| crystal | space group | system | functional | remark | result | experimental value |
|---|---|---|---|---|---|---|
| Te | P3121 | - | HSEsol | - | calculated lowest direct bandgap 0.746 eV | band gap = 0.33 eV |
| NaBiSSe | R3m | (11-20) surface plane, film thickness 4.1 Å | DFT (PBE) | - | surface energy γ 0.23 J/m² | - |
| Zr3CN2 | P-1 | neutral V_Zr (next to 2 C and 4 N), vs. pure elements, 24 atoms/cell | DFT (r2SCAN) | doubtful: it includes the strain energy of another functional's geometry | formation enthalpy 4.77 eV | - |
| CdZn2SSe2 | P3m1 | (11-20) surface plane, film thickness 10.1 Å | PBE+D3(BJ) | doubtful: it includes the strain energy of another functional's geometry | surface energy γ 0.56 J/m² | - |
| Sb2Se3 | Pnma | two-dimensional crystal, layer number N = 1 | SevenNet-0+D3(BJ) (machine-learned potential) | - | energy of cleavage 0.53 J/m² | - |
| RbMnSb | P4/nmm | (100) surface plane, film thickness 4.6 Å | DFT (PBEsol) | not the ground state | electron work function 2.07 eV | - |
| GeS | - | two-dimensional crystal | HSEsol | - | CBM depth below vacuum 3.03 eV | - |
| InGa2AlO6 | Cm | neutral V_O (next to 1 Ga), vs. pure elements, 30 atoms/cell | MACE-MPA-0 (machine-learned potential) | - | formation enthalpy 4.22 eV | - |
| Zr2N | P4_2/mnm | Sn_Zr, substituted fraction x = 1/16 | r2SCAN+rVV10 | doubtful: it includes the strain energy of another functional's geometry | energy of substitution 2.92 eV | - |
| TiWO5 | Pmn2_1 | - | DFT (PBE) | - | average electron effective mass 0.81 m_e | - |
| NbSiC2 | P63mc | neutral C-on-Si antisite, 32-atom cell | vdW-DF-C09 | - | DOS near EF (about ±0.4 eV) 0.387 states/eV per atom | - |
| ZrP2 | Pnma | (010) surface plane, film thickness 3.5 Å | DFT (PBEsol) | - | electron work function 4.48 eV | - |
| ferroelectric LiNbO3 | - | - | DFT (r2SCAN) | - | cell volume per atom 10.6 Å³/atom | volume = 10.62 Å³/atom (293 K, diffraction) |
| CaMgSi | P-6m2 | (11-20) surface plane, film thickness 11.4 Å | vdW-DF-C09 | - | DOS near EF (about ±0.2 eV) 0.545 states/eV per atom | - |
| Hf3S5Se | - | As substituting for S (site 1 of 2) in a sheet, 20% As | DFT (PBE) | doubtful | total magnetization of the cell 0.356 μB; largest local magnetic moment (spin contribution) 0.073 μB | - |
| Sn2GeSiO8 | P2 | Sb_Ge, substituted fraction x = 1/4 | DFT (PBEsol) | doubtful | energy of substitution 2.30 eV | - |
| C15 ZrV2 | - | - | AM05 | - | DOS near EF (about ±0.4 eV) 1.815 states/eV per atom | - |
| Ta4NbMo3C6 | Pm | - | DFT (r2SCAN) | - | cell volume per atom 11.9 Å³/atom | - |
| orthorhombic LiMgN | - | neutral Li_Mg, cell size N_atoms = 24 | DFT (r2SCAN) | - | total magnetization of the cell 0.950 μB; largest local magnetic moment (spin contribution) 0.139 μB | - |
| HfTaNb4N6 | Pm | O_N (next to 1 Hf, 3 Nb and 2 Ta), substituted fraction x = 1/12 | DFT (r2SCAN) | - | energy of substitution -1.04 eV | - |
| alpha-MoCl3 | - | two-dimensional crystal, layer number N = 1 | rev-vdW-DF2 | - | calculated electronic band gap 0.46 eV | - |
| MoTe2 | - | two-dimensional crystal | DFT (PBEsol) | - | CBM depth below vacuum 3.74 eV | - |
| MgHg2S3 | P3m1 | - | DFT (r2SCAN) | - | calculated lowest direct bandgap 0.589 eV | - |
| SbSeI | Pnma | - | r2SCAN+rVV10 | - | calculated electronic band gap 1.57 eV | band gap = 1.7 eV |